Calculations on YInF6 [R-3] with PET-MAD-S 1.6 (machine-learned potential) yield a bulk modulus of 12 GPa.
With WC, we obtain for CuTa2Sb3 [P-4m2] a volume of 19.3 Å³/atom.
Calculations on BeZnSeTe [R3m] with evGW0@r²SCAN yield a calculated band gap of 3.01 eV.
Calculations on LaYAl2O6 [Imm2] (at 12 GPa) with vdW-DF-cx yield a calculated band gap of 4.07 eV.
Calculations on Pb2Mg5S4Se3 [R3m] (lattice parameters set to Hg2Mg5S4Se3 values) with HSE06 yield a calculated band gap of 1.59 eV.
With r²SCAN+D3(BJ), we obtain for TaTi2S2Se4 [Cm] (-1.5% (001) biaxial strain, out-of-plane dimension fixed) a calculated band gap of 0.00 eV.
With PBEsol, we obtain for Ag9Au [Pmmm] a lowest optical phonon at the zone centre (negative if imaginary) of 31.55 cm⁻¹.
With HLE16, we obtain for CdHgZn4O6 [P3m1] a hole mass (harmonic mean over directions) of 1.431 m_e.
Calculations on Ti4AlC2Se [P-6m2] with OFR2 yield a formation energy of -1.00 eV/atom.
Calculations on MgZn5S3Te3 [P3m1] with PBEsol (remark: doubtful: the gap is so narrow that the bands may be crossed or inverted) yield a calculated smallest direct gap of 0.108 eV.
Calculations on Zr2CoNi [Amm2] (-3% uniaxial strain along [001]) with HSE06 yield a calculated band gap of 0.00 eV.
With HSE06, we obtain for Ga5Al2P5Sb2 [R3m] a calculated band gap of 0.52 eV.
Calculations on WTe2 [Cmce] with rev-vdW-DF2 yield a calculated band gap of 0.00 eV. In experiments on WTe2 (1T' monolayer, Pmn21), the band gap is 0.06 eV (monolayer, film, doped, ARPES).
Calculations on Cr3Rh13 [Amm2] with PBEsol yield a volume of 13.2 Å³/atom.
With HSE06, we obtain for CuFeCoSnGe [Pmma] (90° spiral spin structure) a largest spin moment on one atom of 2.664 μB.
Calculations on Li2ThAs2 [P-3m1] with r2SCAN yield an elastic constant C13 of 30.18 GPa, an elastic constant C33 of 93.32 GPa, an elastic constant C44 of 34.00 GPa, a Poisson's ratio (Hill average) of 0.220, a longitudinal speed of sound in a polycrystal of 4.261 km/s and a transverse speed of sound in a polycrystal of 2.554 km/s.